Computed values

## HfZr2Nb2N5 in I4mm, at 20 GPa
BLYP results
mean atomic volume: 11 Å³ per atom

## AuCu$_3$Sn$_4$ in C2/m
DFT (PBE) results
mean atomic volume: 21 Å³ per atom

## Fe$_2$SSe in P$\bar{6}$m2
DFT (PBE) results
mean atomic volume: 13 Å³ per atom

## orthorhombic GeN$_2$Zn
PET-MAD-S 1.6 (machine-learned potential) results
mean atomic volume: 11 Å³ per atom
expt.: volume = 11.40 Å³/atom (diffraction)

## GaNi$_3$SbZn$_3$ in Amm2, at 12 GPa
DFT-LDA results
mean atomic volume: 12 Å³ per atom

## NbW$_3$ in P2/m
revTPSS results
mean atomic volume: 16 Å³ per atom

## Co$_7$Ge$_6$Ti$_4$ in Im$\bar{3}$m, at 4.5 GPa
DFT (PBE) results
mean atomic volume: 13 Å³ per atom

## PbS$_5$Sn$_4$ in I4/mmm, +1% uniaxial strain along [110]
DFT-LDA results
mean atomic volume: 24 Å³ per atom